formula  space group  functional  remark  result  experiment
α-WCl6  -  DFT-PBE  -  a-axis length 6.860 Å; length of lattice vector c 18.193 Å  a = 6.088, c = 16.68 Å (α)
wurtzite-stannite MgCu2SiS4  -  DFT-PBE  -  a-axis length 7.599 Å; length of lattice vector b 6.459 Å; length of lattice vector c 6.214 Å  a = 7.563, b = 6.448, c = 6.179 Å (293 K, diffraction, on the paper's own axes)
B2 OsTi  No. 221  PBE0  -  a-axis length 3.073 Å  a = 3.07 Å (CsCl type)
Mg3Al2Si3O12  Ia-3d  DFT-HSE06  -  a-axis length 11.446 Å  a = 11.457 Å (diffraction)
cubic Ag3PO4  -  vdW-DF2  -  a-axis length 6.229 Å  a = 6.004 Å (cubic, X-ray diffraction)
InZr2C MAX phase  No. 194  B3LYP  -  a-axis length 3.391 Å; length of lattice vector c 15.100 Å  a = 3.349 Å (powder, X-ray diffraction)
antifluorite Na2Se  No. 225  OFR2  -  a-axis length 6.713 Å  a = 6.799 Å (C1)
IrAs3  Im-3  LAK  -  a-axis length 8.606 Å  a = 8.469 Å (skutterudite, 298 K)
hexagonal Sn3Sc5  No. 193  vdW-DF3-opt2  -  a-axis length 8.379 Å; length of lattice vector c 6.035 Å  a = 8.35, c = 6.055 Å (diffraction)
α-Sn  -  PBE+D3  -  a-axis length 6.572 Å  a = 6.5 Å (α (gray tin), diamond, 286 K)
rutile CoF2  -  r2SCAN+D3  D3 may have made this false  a-axis length 4.650 Å; length of lattice vector c 3.181 Å  a = 4.7, c = 3.19 Å (rutile)
orthorhombic Ag8SiS6  -  DFT-PBEsol  it relaxed far from the starting structure  a-axis length 14.826 Å; length of lattice vector b 7.333 Å; length of lattice vector c 10.417 Å  a = 15.058, b = 7.436, c = 10.541 Å (298 K, powder XRD, on the paper's own axes)
D022 VNi3  I4/mmm  DFT-PBE  -  a-axis length 3.531 Å; length of lattice vector c 7.213 Å  a = 3.543, c = 7.221 Å
cubic Cr2HgSe4  No. 227  HSEsol  -  a-axis length 10.700 Å  a = 10.737 Å (cubic spinel, 300 K, X-ray diffraction)
monoclinic SeCl4  No. 15  revPBE+D3  -  a-axis length 16.352 Å; length of lattice vector b 10.095 Å; length of lattice vector c 14.645 Å; β angle 116.70 degrees  -
B2 YMg  Pm-3m  DFT (LDA)  -  a-axis length 3.705 Å  a = 3.81 Å (diffraction)
C15 ScIr2  Fd-3m  DFT-HSE06  -  a-axis length 7.339 Å  a = 7.346 Å (C15 Cu2Mg type)
wurtzite MgTe  P63mc  DFT (LDA)  -  a-axis length 4.512 Å; length of lattice vector c 7.332 Å  a = 4.52, c = 7.33 Å (wurtzite)
RbAg2SbS4  P3221  RPBE  it relaxed far from the starting structure  a-axis length 6.843 Å; length of lattice vector c 19.542 Å  a = 6.63, c = 16.7 Å (diffraction)
Cs2ZnSn3Se8  P212121  rev-vdW-DF2  -  a-axis length 7.842 Å; length of lattice vector b 12.546 Å; length of lattice vector c 18.478 Å  a = 7.815, b = 12.653, c = 18.375 Å (293 K, diffraction, on the paper's own axes)
antifluorite Mg2Sn  Fm-3m  r2SCANh  -  a-axis length 6.746 Å  a = 6.75 Å (300 K)
brunogeierite (Fe2GeO4)  -  MS2  -  a-axis length 8.093 Å  a = 8.411 Å (spinel)
cubic Li  No. 229  optB88-vdW  -  a-axis length 3.424 Å  a = 3.509 Å (cI2, 298 K)
AlB2-type MnB2  -  revPBE  -  a-axis length 3.013 Å; length of lattice vector c 2.976 Å  a = 3.009, c = 3.039 Å
tetragonal NiMn  No. 123  rev-vdW-DF2  -  a-axis length 2.526 Å; length of lattice vector c 3.568 Å  a = 2.61, c = 3.49 Å (diffraction)
perovskite ZrBaS3  No. 62  revPBE+D3  -  a-axis length 7.058 Å; length of lattice vector b 9.932 Å; length of lattice vector c 6.940 Å  a = 7.064, b = 9.984, c = 7.022 Å (powder X-ray diffraction, on the paper's own axes)
Gd5Si3  P63/mcm  PBE0  -  a-axis length 8.610 Å; length of lattice vector c 6.388 Å  a = 8.51, c = 6.39 Å (Mn5Si3 type)
K2S  Fm-3m  DFT (LDA)  -  a-axis length 7.188 Å  a = 7.406 Å (anti-fluorite, 298 K)
tetragonal HgF  No. 139  vdW-DF-cx  -  a-axis length 3.685 Å; length of lattice vector c 10.939 Å  a = 3.66, c = 10.9 Å (calomel type (D3_1))
cubic BiAgCs2Br6  -  BLYP  -  a-axis length 11.771 Å  a = 11.271 Å
spinel WNa2O4  -  DFT (LDA)  -  a-axis length 8.931 Å  a = 9.13 Å (spinel, 298 K)
Pd  Fm-3m  BLYP  -  a-axis length 4.030 Å  a = 3.89 Å (fcc)